{"compound": "SnGeSe₂", "system": "ultrathin sheet, uniaxial strain of +2% parallel to the shortest primitive vector", "method": "HSE06", "calculated bandgap [eV]": 1.62}
{"compound": "MoHfSe₃Te", "space_group": "P3m1, trigonal", "method": "LDA", "D(E) averaged from about 0.2 eV below to about 0.2 eV above E_F [states/eV per atom]": 0.367}
{"compound": "Li₄LaCaGe₄", "space_group": "C2/m, monoclinic", "method": "PET-OMAD-S (machine-learned potential)", "enthalpy of formation [eV per atom]": -0.55}
{"compound": "Hf3TiS8", "space_group": "P2/m", "method": "PBE+D3(BJ)", "minimum optical phonon frequency ω_min at the Γ point (imaginary modes negative) [cm-1]": 31.61}
{"compound": "cubic perovskite FeBiO₃", "method": "PBEsol", "volume per atom [Å^3/atom]": 11.1, "measured": "FeBiO3 (R3c): volume = 12.47 Å³/atom (295 K, diffraction)"}
{"compound": "Zn6Se5Te", "space_group": "P3m1", "method": "PBEsol", "calculated E_g (direct) [eV]": 0.431}
{"compound": "SnTiPb₂O₆", "space_group": "Fm3̄m, cubic", "system": "uniaxial [001] strain of +2%", "method": "PBE", "volume per atom [Å^3/atom]": 13.4}
{"compound": "CdCa₆Sr", "space_group": "P4/mmm, tetragonal", "method": "PBE", "remark": "doubtful: the k-mesh, or the interpolation on it, may be too coarse", "D(E) averaged from about 0.2 eV below to about 0.2 eV above E_F [states/eV per atom]": 0.994}
{"compound": "Ti₂MnCdO₆", "space_group": "R3, rhombohedral", "method": "PBE", "lattice parameter along the a axis [Å]": 5.225, "c lattice constant [Å]": 14.62, "calculated density [g/cc]": 5.176, "average nearest-neighbor distance ⟨d_NN⟩ [Å]": 1.946, "shortest center-to-vertex distance in the Mn coordination polyhedron [Å]": 2.103, "maximum distance from Mn to its first-shell neighbors [Å]": 2.290}
{"compound": "trigonal Se", "system": "-1% isotropic strain within the (0001) plane", "method": "PBE+D3(BJ)", "E_strain [meV atom⁻¹]": 0.579, "avg. in-plane stress (+ = tension) [GPa]": -0.331}
{"compound": "Co₃Li₄OF₈", "space_group": "Cm, monoclinic", "system": "-1% isotropic strain within the (100) plane", "method": "WC", "maximum local spin moment [μ_B]": 2.665}
{"compound": "DyAlO3", "space_group": "R-3c", "method": "HSE06", "maximum local spin moment [μ_B]": 4.915, "measured": "DyAlO3 (Pnma): ordered moment = 8.2 μB (for Dy, 1.5 K)"}
{"compound": "erlichmanite (OsS₂)", "method": "PBEsol", "minimum optical phonon frequency ω_min at the Γ point (imaginary modes negative) [cm-1]": 142.2}
{"compound": "Al₂CoRu", "space_group": "I4/mmm, tetragonal", "system": "uniaxial [100] strain of +2%", "method": "PBEsol", "volume per atom [Å^3/atom]": 12.4}
{"compound": "fluorite-type CoSi₂", "space_group": "Fm3̄m, cubic", "system": "under an applied pressure of 5 GPa", "method": "GFN1-xTB (tight binding)", "remark": "without LO-TO splitting", "highest-frequency Γ mode without LO–TO splitting [cm-1]": 361}
{"compound": "TiSiO₄", "space_group": "F4̄3m, cubic", "method": "SevenNet-0+D3(BJ) (machine-learned potential)", "longitudinal wave speed c_L in a polycrystal [km s⁻¹]": 8.980, "transverse sound velocity v_t of the polycrystalline aggregate [km s⁻¹]": 3.573, "Debye temperature (elastic) [K]": 438.6}
{"compound": "CuRh2Se4", "space_group": "Fd-3m", "system": "+0.8% biaxial strain in the (001) plane", "method": "PBEsol", "volume per atom [Å^3/atom]": 19.2}
{"compound": "cubic perovskite MnKF₃", "space_group": "Pm3̄m, cubic", "system": "FM state", "method": "PBEsol", "maximum local spin moment [μ_B]": 4.145, "measured": "MnKF3 (perovskite, Pm-3m): ordered moment = 5 μB (for Mn)"}
{"compound": "Cd₅S₂Se₂Te", "space_group": "R3m, rhombohedral", "method": "PET-OMat-S+D3(BJ) (machine-learned potential)", "minimum optical phonon frequency ω_min at the Γ point (imaginary modes negative) [cm-1]": 19.78}
{"compound": "AgScSSe", "space_group": "Cc", "method": "PBEsol", "volume per atom [Å^3/atom]": 24.8}
{"compound": "fcc Fe", "space_group": "Fm3̄m, cubic", "method": "PBE", "remark": "not the ground state", "bulk modulus K [GPa]": 211, "measured": "bulk modulus = 127 GPa (fcc, zero-pressure term of linear pressure fit, synchrotron X-ray diffraction)"}
{"compound": "wurtzite GaN", "space_group": "P6₃mc, hexagonal", "system": "-1% isotropic strain within the (0001) plane", "method": "GW (G₀W₀@PBE)", "calculated E_g (direct) [eV]": 3.202, "measured": "unstrained GaN (P63mc): band gap = 3.3 eV (0 K, direct)"}
{"compound": "BaCaNb2O6", "space_group": "Fm-3m", "method": "r²SCAN", "bulk modulus K [GPa]": 189}
{"compound": "B2 TiCo", "space_group": "Pm3̄m, cubic", "method": "SCAN", "D(E) averaged from about 0.2 eV below to about 0.2 eV above E_F [states/eV per atom]": 0.552, "mean magnitude of the group velocity on the Fermi surface [10⁵ m/s]": 4.486, "spin polarization ratio near the Fermi energy [%]": 55.75, "maximum local spin moment [μ_B]": 1.380}